First-principles data

According to r2SCAN+SOC, Se_N (site 1 of 3) in triclinic scandium hafnium nitride ScHf5N5 [#2] (substituted fraction x = 1/15) has an average DOS within approximately ±0.4 eV of the Fermi level of 0.320 states/eV per atom.

At the r²SCAN level, the (100) surface plane of monoclinic V6Mo intermetallic [#12] (8.9 Å thick) shows a ⟨d_NN⟩ of 2.453 Å, a slab thickness between the outermost nuclei of 7.611 Å and a shortest interatomic distance of 2.278 Å.

At the WC level, the (101) surface of scheelite-type LuVO4 [I41/a] (4.5 Å film) (remark: doubtful: it includes the strain energy of another functional's geometry) shows a γ_surf of 0.84 J/m^2.

According to DFT-LDA, PdAu4Al [Amm2] has a calculated E_gap of 0.00 eV.

According to r²SCAN, Ag2HgGeS2Se2 [C2] has a unit-cell edge length a of 13.14 Å, a lattice constant b of 5.746 Å and a unit-cell edge length c of 5.786 Å.

At the GGA-PBEsol level, the (010) surface plane of paolovite (Pd2Sn) (6.5 Å thick) (remark: doubtful) shows an average DOS within approximately ±0.2 eV of the Fermi level of 0.593 states/eV per atom.

At the mBEEF level, neutral Be_Mo in tetragonal Be12Mo intermetallic [#139] (supercell of 52 atoms) shows an average DOS within approximately ±0.4 eV of the Fermi level of 0.152 states/eV per atom.

According to r²SCAN, orthorhombic Ru2NiAg intermetallic [#65] has an average DOS within approximately ±0.4 eV of the Fermi level of 1.350 states/eV per atom.

According to evGW0@r2SCAN, Co_In in spinel cadmium indate [#227] (Co doping level: 12.5%) has a calculated width of the largest electronic gap close to E_F of 1.152 eV and a calculated electronic gap between occupied and empty levels of 1.152 eV.

According to HSE, Au_Pt in L12 Pt3Sn [#221] (Au doping level: 16.7%) has an average DOS within approximately ±0.4 eV of the Fermi level of 0.319 states/eV per atom.

According to HSE, the (110) surface of La4AgAl [P4/mmm] (5.4 Å film) has an average DOS within approximately ±0.2 eV of the Fermi level of 0.791 states/eV per atom.

According to PBEsol+DMFT, PdNi5 [P-62m] has a long-time d-shell moment in the paramagnet (maximum over sites) of 0.403 μB, a maximum equal-time d-shell moment of 1.044 μB and a quasi-particle mass in units of the bare band mass of 2.498.

According to HSE12s, the (110) cubic gold antimonide AuSb surface [#225] (6.0 Å thick) has an average DOS within approximately ±0.2 eV of the Fermi level of 0.484 states/eV per atom.

At the HSE level, the (111) surface plane of cubic EuPd3 intermetallic [#221] (4.7 Å thick) shows a calculated E_gap of 0.00 eV.

At the GGA-PBEsol level, a (001)-cut slab of lead fluoride PbF3 (film thickness ~9 Å) shows an E_vac − E_CBM of 6.00 eV.

According to r2SCAN+rVV10, Pb_Al in monoclinic AlGaS2Se [#8] (substituted fraction x = 1/6) has a total spin magnetic moment of the cell of 1 μB and a maximum atom-resolved spin moment of 0.223 μB.

At the MS1 level, a (0001)-cut slab of Sc3Rh2 intermetallic (approx. thickness 11 Å, Zr instead of the outermost Sc) shows an electron work function of 2.65 eV.

According to DFT-LDA, Y2Pt2Bi [P4/mbm] (remark: doubtful) has an average DOS within approximately ±0.4 eV of the Fermi level of 0.427 states/eV per atom.

According to SevenNet-l3i5 (machine-learned potential), the (110) tetragonal ordered LiBr0.5I0.5 surface [#122] (4.3 Å thick) has a γ_surf of 0.12 J/m^2.

At the DFT-LDA level, neutral V_Ba in cubic BaO6SrWZn [#216] (relative to the pure elements, supercell of 40 atoms) (remark: doubtful: it includes the strain energy of another functional's geometry) shows a defect formation enthalpy ΔH_f of 9.80 eV.

At the N12 level, the (10-10) surface of Cs2PbCl6 [P-3m1] (18.9 Å film) shows a calculated minimum direct band gap of 1.624 eV.

At the r²SCAN level, the (10-11) surface of Ti2V2W3 [R-3m] (7.5 Å film) shows a ⟨d_NN⟩ of 2.605 Å, a slab thickness between the outermost nuclei of 6.764 Å and a shortest interatomic distance of 2.576 Å.

At the rMS-RPBEl level, neutral Va_Al in rhombohedral vanadium aluminum nitride V2AlN [#166] (relative to the pure elements, supercell of 28 atoms) (remark: doubtful: it includes the strain energy of another functional's geometry) shows a defect formation enthalpy ΔH_f of 2.44 eV.

According to HSE12, the (110) surface of VNbO4 [C2/c] (8.8 Å film) has an E_vac − E_CBM of 3.55 eV.

According to HSE, neutral S_Se in rhombohedral AcCsSSe [#160] (supercell of 28 atoms) has a calculated width of the largest electronic gap close to E_F of 3.538 eV and a calculated electronic gap between occupied and empty levels of 3.538 eV.

According to PET-OMat-S+D3(BJ) (machine-learned potential), In_Cd (site 1 of 3) in monoclinic ordered CdS0.6Se0.4 [#5] (substituted fraction x = 1/15) has a ΔE_sub of 0.31 eV.

At the HSE level, Cd substituting for Ag in Ag3AsO4 [R3c] (1 in 12) shows a calculated width of the largest electronic gap close to E_F of 0.902 eV and a calculated electronic gap between occupied and empty levels of 0.000 eV. In the lab, undoped Ag3AsO4 (P-43n) shows a band gap of 1.55 eV (powder, diffuse reflectance).

According to GGA-PBEsol, Ru substituting for Fe in Mn3FeSi4 [R3] (1 in 4) has an average DOS within approximately ±0.4 eV of the Fermi level of 0.805 states/eV per atom, a spin polarization near the Fermi level of -20.75 %, a total spin magnetic moment of the cell of 10.8 μB and a maximum atom-resolved spin moment of 0.932 μB.

At the DFT-LDA level, monoclinic S4Te2Ti3 [#12] shows a volume of 21.0 A^3/atom.

At the r²SCAN level, the (100) orthorhombic MgSe2TeZn2 surface [#44] (8.3 Å thick) shows an ionisation energy of 5.98 eV.

According to MS-PBEl, TiV2C2 [Immm] (remark: doubtful: it includes the strain energy of another functional's geometry) has a ΔE_f of -0.67 eV atom⁻¹.

At the rev-vdW-DF2 level, tetragonal TiIrGa5 intermetallic [#123] shows an average DOS within approximately ±0.4 eV of the Fermi level of 0.474 states/eV per atom.